1. ordered Sn0.5Si0.5O2 in Pmmm, at 5 GPa: r2SCAN longest distance from Si to its first shell of neighbours 1.977 Å, change in volume -1.949 %
2. awaruite (Ni3Fe): EAM (force field) longitudinal speed of sound in a polycrystal 5.394 km/s, transverse speed of sound in a polycrystal 2.838 km/s, elastic Debye temperature 423.6 K; vs experiment: Ni3Fe (phase not stated): Debye temperature = 400 K (calorimetric, approximate value, specific heat)
3. Cd1 Pb1 Se1 Te1 in R3m: HSE06@PBE theoretical smallest direct gap 1.484 eV
4. Th3P4-type Hf3N4, biaxial ε_∥ = -1%, (111) plane: PBE hole mass (harmonic mean over directions) 0.523 m_e, mean in-plane stress, positive in tension -4.501 GPa
5. B2 Ga2 N3 P1 in Cm: RPBE electron effective mass 0.33 electron masses
6. SnSSe in R3m, -0.8% uniaxial strain along [1-100]: SevenNet-0 (machine-learned potential) energy relative to the unstrained cell 0.198 meV/atom, uniaxial stress, positive in tension -0.306 GPa
7. BaAl2ZrO6 in R32: HSE06@PBE theoretical smallest direct gap 5.067 eV
8. Co2CuAl in P-6m2: MS2 magnetic moment 0.71 μB per atom
9. Si in I4/mmm, relaxed from I4/mmm: PBE volume 14.6 Å³ per atom; vs experiment: Si (Fd-3m): volume = 20.02 Å³/atom (300 K, diffraction)
10. N6 Nb4 Ta1 Zr1 in C2/m, at 7.5 GPa: r2SCAN longest distance from Nb to its first shell of neighbours 2.351 Å, change in volume -2.333 %
11. C1 Si1 in P6_3/mmc: vdW-DF-C09 density of states within about 0.2 eV of the Fermi level 0.125 states/eV per atom, energy relative to the R3m structure 744.1 meV/atom
12. CuAu-ordered GaSb0.5As0.5 in P-4m2: PBEsol lowest optical phonon at the zone centre (negative if imaginary) 59.21 cm⁻¹
13. ordered Sn0.125Si0.375Ge0.5 in Amm2, biaxial ε_∥ = -3%, (010) plane: PBEsol volume 22.8 Å³ per atom
14. Ag1 Cd2 In1 S4 in Pmn2_1: PBEsol electron effective mass 0.10 electron masses
15. N3 Ta2 W1 in P-6, uniaxial strain ∥ [0001]: -2.25%, transverse dimensions constant: PBE mean distance to the nearest neighbour 2.074 Å, shortest distance from N to its first shell of neighbours 2.038 Å, longest distance from N to its first shell of neighbours 2.152 Å
16. C2 Cd1 Hg1 O6 in R-3, biaxial ε_∥ = +1.5%, (0001) plane: PBE volume 12.6 Å³ per atom
17. O6 P1 Sb1 Sr2 in Fm-3m: PBE0@PBE theoretical band gap 3.63 eV
18. Nb1 Se2 in P6_3/mmc, at 2 GPa: PBE+D3(BJ) resistivity times mean free path, ρλ (along c) 31.14 10⁻¹⁶ Ω m²
19. O2 Si1 in Fddd, under biaxial strain of +1% in the (001) plane, other dimensions fixed: non-SCC DFTB (tight binding) energy relative to the unstrained cell 2.175 meV/atom, mean in-plane stress, positive in tension 2.631 GPa
20. Cl2 P2 Sc1 Ta1 in P2/m, at 4 GPa: PBE+D3(BJ) volume 18.0 Å³ per atom
21. TiAsCl in P3m1, +3% biaxial strain in the (0001) plane: LDA volume 20.4 Å³ per atom
22. NbMo2 in P-3m1: PET-OMat-S (machine-learned potential) (remark: without LO-TO splitting) highest zone-center phonon 230 cm⁻¹
23. L12 LaSn3, +0.75% uniaxial strain parallel to [001]: PET-MAD-S 1.6 (machine-learned potential) energy relative to the unstrained cell 0.265 meV/atom, uniaxial stress, positive in tension 0.357 GPa
24. B3 Co4 in C2/c: r2SCAN (remark: doubtful: it includes the strain energy of another functional's geometry) formation energy -0.18 eV per atom
25. C11b TaNi2, at 6 GPa: PBE theoretical band gap 0.00 eV
26. B2 C6 Rb1 in Amm2: r2SCAN (remark: doubtful: it includes the strain energy of another functional's geometry) formation energy -0.09 eV per atom
27. Hf1 O6 Ta1 Zr1 in P3m1, +3.38% shear, axes [11-20] and [0001]: PET-MAD-S 1.6 (machine-learned potential) energy relative to the unstrained cell 7.200 meV/atom, shear stress 6.393 GPa
28. Hf1 O2 Pb1 S1 in P4/mmm: r2SCAN lattice constant a 4.100 Å, lattice constant c 5.144 Å, density 8.637 g/cm³, mean distance to the nearest neighbour 2.324 Å
29. Ag2 B1 in P4_2/mnm: PBE density of states within about 0.2 eV of the Fermi level 0.370 states/eV per atom
30. C7 Si1 in P-43m, biaxial ε_∥ = +0.8%, (001) plane: PBE lowest optical phonon at the zone centre (negative if imaginary) 524.1 cm⁻¹
31. Ga1 In5 S6, 2D sheet: r2SCAN+rVV10 (remark: doubtful) ionization energy 6.52 eV
32. Mo1 Re1 S4 in Pmma, +3% uniaxial strain parallel to [010]: PBE+D3(BJ) longest distance from S to its first shell of neighbours 2.426 Å, mean transverse strain -0.772 %